When unstrained KO3Br (R3m) is measured, the volume is 16.95 Å³/atom (diffraction). With vdW-DF-cx, we obtain for KO<sub>3</sub>Br [R3m] (+1.2% (0001) biaxial strain) a cell volume per atom of 16.6 Å³/atom.

When BaF2 (Fm-3m) is measured, the smallest direct gap is 11.0 eV (fluorite, single crystal, Γ15-Γ1 interband transition, above exciton peak, reflection spectra). With LDA, we obtain for cubic BaF<sub>2</sub> a calculated smallest direct gap of 6.855 eV.

As measured, unstrained C (P63/mmc) has a volume of 8.82 Å³/atom (diffraction). Calculations on graphite (C) [P63/mmc] (+1% biaxial strain in the (0001) plane) with r2SCAN+rVV10 yield a cell volume per atom of 8.9 Å³/atom.

Calculations on B2 CaCd [Pm-3m] with GGA-PBEsol yield a K<sub>0</sub> of 36 GPa.

In experiments on LaPO4 (P21/c), the optical gap is 8.0 eV (host exciton creation energy near 10 K). With HSE06, we obtain for xenotime-type LaPO<sub>4</sub> a calculated smallest direct gap of 7.465 eV.

Experimentally, ZnSe (F-43m) has an electron mobility of 540 cm²/(V s) (sphalerite, 298 K) and a hole mobility of 28 cm²/(V s) (300 K, undoped). With PBEsol on HSE06 bands + SOC, we obtain for sphalerite ZnSe a mean mobility of electrons over crystal directions at room temperature of 792.5 cm² V⁻¹ s⁻¹, an average electron mobility μ<sub>e</sub> parallel to the strain plane at room temperature of 792.5 cm² V⁻¹ s⁻¹, a cross-plane electron mobility (normal to the strained plane, 300 K) of 792.5 cm² V⁻¹ s⁻¹, a directionally averaged hole mobility at room temperature of 77.01 cm² V⁻¹ s⁻¹, an average μ<sub>h</sub> in the strain plane at room temperature of 77.01 cm² V⁻¹ s⁻¹ and a component of the hole mobility tensor normal to the strained plane at room temperature of 77.01 cm² V⁻¹ s⁻¹.

Calculations on BeZnS<sub>2</sub> [P-4m2] with r²SCAN yield a density of 3.404 g/cm³, a mean NN distance of 2.184 Å, a cell parameter a of 3.610 Å, a c of 5.185 Å and a mean Be-site bond distance (CN = 4) of 2.143 Å.

With GGA-PBEsol, we obtain for LiAgCl<sub>2</sub> [P4/mmm] a directional harmonic mean hole mass ⟨1/m<sub>h</sub>*⟩⁻¹ of 0.628 m0, a shear modulus (VRH average) of 13.09 GPa, a Hill-averaged Young's modulus of 35.90 GPa, an ω<sub>max</sub>(Γ) of the simulation cell of 211.5 cm⁻¹, an energy of mixing ΔE<sub>mix</sub> (reference states: AgCl and LiCl, both in space group Fm-3m) of 26.86 meV/atom and a ν<sub>VRH</sub> of 0.371.

With GGA-PBEsol, we obtain for AlBAs<sub>2</sub> [P-4m2] (+2% (001) biaxial strain) an elastic modulus C<sub>13</sub> of 57.87 GPa, an elastic modulus C<sub>33</sub> of 167.6 GPa, an elastic modulus C<sub>44</sub> of 72.28 GPa, a strain energy of 7.273 meV/atom, an average in-plane stress (tensile positive) of 3.187 GPa and a ν<sub>VRH</sub> of 0.216.

In experiments on GaP (F-43m) at ambient pressure, the hole mass is 0.6 m_e (single value). Calculations on zinc-blende GaP [F-43m] (at 0.5 GPa) with GLLB-SC yield a directional harmonic mean hole mass ⟨1/m<sub>h</sub>*⟩⁻¹ of 0.243 m0.

With MACE-MPA-0+D3(BJ) (machine-learned potential), we obtain for Zn<sub>2</sub>STe [R3m] (+1.5% (0001) biaxial strain) a cell volume per atom of 24.1 Å³/atom.

With LDA, we obtain for Cs<sub>4</sub>ICl<sub>3</sub> [Im-3m] a longitudinal wave speed c<sub>L</sub> in a polycrystal of 2.870 km s⁻¹, a S-wave velocity of the polycrystalline material of 1.638 km s⁻¹ and a θ<sub>D</sub> from elastic constants of 166.1 K.

Experimentally, unstrained CdTe (F-43m) has a hole mass of 0.72 m_e. With r²SCAN, we obtain for cubic CdTe (-1.2% (001) biaxial strain) a directional harmonic mean hole mass ⟨1/m<sub>h</sub>*⟩⁻¹ of 0.207 m0, a strain energy of 1.334 meV/atom and an average in-plane stress (tensile positive) of -0.502 GPa.

When unstrained InP (cubic (-43m), F-43m) is measured, the band gap is 1.35 eV. Calculations on cubic InP [F-43m] (under uniaxial strain of -1% in the [111] direction) with GW (G₀W₀@PBE) yield a calculated smallest direct gap of 1.277 eV.

With r²SCAN, we obtain for α-Ti [P63/mmc] (remark: without LO-TO splitting) an ω<sub>max</sub>(Γ) of 168 cm⁻¹.

Calculations on CsCl-type LaHg with GGA-PBEsol (remark: without LO-TO splitting) yield an ω<sub>max</sub>(Γ) of 80 cm⁻¹.

With GGA-PBEsol, we obtain for AlBNP [P3m1] (under uniaxial strain of -1.5% in the [1-100] direction) a calculated VBM–CBM gap of 0.94 eV.

Calculations on CaGa [Cmcm] with PBE+D3(BJ) yield a cell volume per atom of 24.7 Å³/atom.

Calculations on TaNbC2 [P4/nmm] (2 + 2 superlattice) with LDA (remark: doubtful: it includes the strain energy of another functional's geometry) yield a formation energy per atom of -0.68 eV/atom.

As measured, Sr2TiO4 (I4/mmm) has a band gap of 3.5 eV (powder, UV-Vis against BaSO4). Calculations on Ruddlesden-Popper Sr2TiO4 [I4/mmm] with GW (G₀W₀@PBEsol) yield a calculated VBM–CBM gap of 3.92 eV.

As measured, SiC (cubic, F-43m) at ambient pressure has a smallest direct gap of 6.0 eV (300 K). With GW (G₀W₀@PBE), we obtain for 3C-SiC [F-43m] (P = 6 GPa) a calculated smallest direct gap of 5.677 eV.

Measurements on Sc3AlC (Pm-3m) find a = 4.48 Å (perovskite). With r²SCAN, we obtain for antiperovskite Sc<sub>3</sub>AlC [Pm-3m] a density of 3.163 g/cm³, a mean NN distance of 2.438 Å, a cell parameter a of 4.502 Å and a mean Sc-site bond distance (CN = 2) of 2.251 Å.

Calculations on InBN<sub>2</sub> [P-4m2] (+1% (110) biaxial strain) with GGA-PBEsol yield a cell parameter a of 2.916 Å, a c of 4.691 Å, a density of 6.399 g/cm³, a mean NN distance of 1.780 Å, a shortest In–X distance (X in the first shell) of 2.117 Å and a longest In bond length in the first coordination shell of 2.117 Å.

Experiment gives Pd (Fm-3m) a shear modulus of 48.3 GPa, a Young's modulus of 121 GPa, a C11 of 221 GPa (fcc, single crystal), a C12 of 176.1 GPa (0 K, low-temperature limit), a C44 of 71.2 GPa (single crystal) and a Poisson's ratio of 0.39 (polycrystal, 295 K). With GGA-PBEsol, we obtain for Pd [Fm-3m] a shear modulus (VRH average) of 52.89 GPa, a Hill-averaged Young's modulus of 146.2 GPa, an elastic modulus C<sub>11</sub> of 246.6 GPa, an elastic modulus C<sub>12</sub> of 187.2 GPa, an elastic modulus C<sub>44</sub> of 77.78 GPa and a ν<sub>VRH</sub> of 0.382.

Measurements on unstrained LiO (P63/mmc) find a volume of 8.37 Å³/atom (diffraction). With AM05, we obtain for hexagonal LiO [P6<sub>3</sub>/mmc] (-1.5% (11-20) biaxial strain) a cell volume per atom of 8.0 Å³/atom.

With GGA-PBEsol, we obtain for ScAuO2 [P63/mmc] a cell volume per atom of 13.6 Å³/atom.

Measurements on unstrained PbS (Fm-3m) find a volume of 25.91 Å³/atom (150 K, diffraction). Calculations on galena (PbS) [Fm-3m] (+3% biaxial strain in the (001) plane) with GGA-PBE yield a cell volume per atom of 28.4 Å³/atom.

With LDA, we obtain for B19 TiPt [Pmma] (on the lattice of MoPt) an electronic density of states near the Fermi level (within about 0.2 eV) of 1.021 states/eV per atom and an average Fermi velocity of 3.306 10⁵ m/s.

Measurements on Ta3Sn (Pm-3n) find a volume of 18.36 Å³/atom (diffraction). With GGA-PBE, we obtain for Ta3Sn [Pm-3n] a cell volume per atom of 18.8 Å³/atom.

With vdW-DF2, we obtain for Tl2CdCl4 [I4/mmm] a K<sub>0</sub> of 23 GPa.

As measured, ZnO (P63mc) has a band gap of 3.3 eV (298 K). With GW (G₀W₀@PBE), we obtain for B4 ZnO a calculated VBM–CBM gap of 2.04 eV.

With PBEsol+D3(BJ), we obtain for rhombohedral NaN<sub>3</sub> (P = 2.5 GPa) a calculated VBM–CBM gap of 3.85 eV.